Simulation summary

rhombohedral Ga$_3$AlBN$_5$ (R3m) was studied in PET-MAD-S 1.6 (machine-learned potential), where its bulk modulus K equals 210 GPa.

Within DFT (PBEsol), tetragonal RuRh (P4/mmm) is found to have a bulk modulus K of 323 GPa.

IrCu2 (P-62m) was studied in DFT (PBEsol), where its bulk modulus K equals 217 GPa.

Within DFT-LDA, Ca3At2I4 (P-1) is found to have a bulk modulus K of 16 GPa.

Within PET-MAD-S 1.6 (machine-learned potential), rhombohedral RbClF$_6$ (R$\bar{3}$m) is found to have a bulk modulus K of 20 GPa.

Within SevenNet-l3i5 (machine-learned potential), tetragonal TiMnPt$_2$ (I4/mmm) is found to have a bulk modulus K of 173 GPa.

tetragonal HfRu$_2$Ga (P4/mmm) was studied in PET-OMat-S (machine-learned potential), where its bulk modulus K equals 195 GPa.

trigonal VTa$_4$MoC$_6$ (P$\bar{3}$m1) was studied in PET-OMAD-S (machine-learned potential), where its bulk modulus K equals 304 GPa.

Within HSE06 hybrid DFT, tetragonal Sc$_3$HgGa$_2$ (P4/mmm) is found to have a bulk modulus K of 84 GPa.

Cs2BaZn2Se4 (C2/m) was studied in DFT (PBEsol), where its bulk modulus K equals 19 GPa.

tetragonal In$_2$NAs (P$\bar{4}$m2) was studied in DFT (PBEsol), where its bulk modulus K equals 84 GPa.

Within DFT (PBEsol), monoclinic ScLu$_2$AlO$_6$ (C2/m) is found to have a bulk modulus K of 184 GPa.

Within MACE-MPA-0 (machine-learned potential), rhombohedral HgZn$_4$SSe$_4$ (R3m) is found to have a bulk modulus K of 54 GPa.

monoclinic KAuI$_2$ (C2/m) was studied in DFT (PBEsol), where its bulk modulus K equals 6 GPa.

cubic SrYGa$_4$ (F$\bar{4}$3m) was studied in HSE06 hybrid DFT, where its bulk modulus K equals 61 GPa.

EuGe2-type CaSi2 (P-3m1) was studied in PET-OMAD-S (machine-learned potential), where its bulk modulus K equals 57 GPa.

rhombohedral CuSiAsTe (R3m) was studied in SevenNet-0 (machine-learned potential), where its bulk modulus K equals 57 GPa.

rhombohedral SiSbH (R3m) was studied in rev-vdW-DF2, where its bulk modulus K equals 20 GPa.

Within SevenNet-0 (machine-learned potential), tetragonal PdAuAgIn (I$\bar{4}$m2) is found to have a bulk modulus K of 112 GPa.

cubic ScCo$_3$B (Pm$\bar{3}$m) was studied in BEEF-vdW, where its bulk modulus K equals 180 GPa.

monoclinic CaBiSbF$_8$ (Cm) was studied in rVV10, where its bulk modulus K equals 46 GPa.

MgCa4O5 (I4/m) was studied in SevenNet-l3i5 (machine-learned potential), where its bulk modulus K equals 106 GPa.

monoclinic Zr$_3$N$_4$ (C2/m) was studied in DFT (PBEsol), where its bulk modulus K equals 196 GPa. Experiment gives Zr3N4 (I-43d) a bulk modulus of 217 GPa (give or take 20, corrected for porosity, by picosecond laser ultrasonics, on a porous, oxygen-bearing polycrystal).

Within MACE-MPA-0 (machine-learned potential), cubic Gd$_3$ScN (Pm$\bar{3}$m) is found to have a bulk modulus K of 69 GPa.

Within HSE06 hybrid DFT, Sr2MnO2F2 (I4/mmm) (remark: not the ground state) is found to have a bulk modulus K of 104 GPa.

trigonal Sn$_3$S$_4$Te$_2$ (P$\bar{3}$m1) was studied in rVV10, where its bulk modulus K equals 31 GPa.

monoclinic Ag$_3$PS$_2$Te$_2$ (C2) was studied in MACE-MPA-0 (machine-learned potential) (remark: doubtful: it relaxed to a cell whose proportions differ from the given one's by over 8%), where its bulk modulus K equals 18 GPa.

Y2PdCuAl4 (Amm2) was studied in PET-MAD-S 1.6 (machine-learned potential), where its bulk modulus K equals 84 GPa.

Sn2Ge4Si3C3 (P1) was studied in MACE-MPA-0 (machine-learned potential), where its bulk modulus K equals 95 GPa.

Within rev-vdW-DF2, orthorhombic AuAlS$_2$ (Ibam) is found to have a bulk modulus K of 30 GPa.

Within PET-OMat-S (machine-learned potential), monoclinic In$_2$GaP$_2$Bi (Cm) is found to have a bulk modulus K of 48 GPa.

Within DFT (PBEsol), Mg2CdZnTeSe3 (Pmm2) is found to have a bulk modulus K of 49 GPa.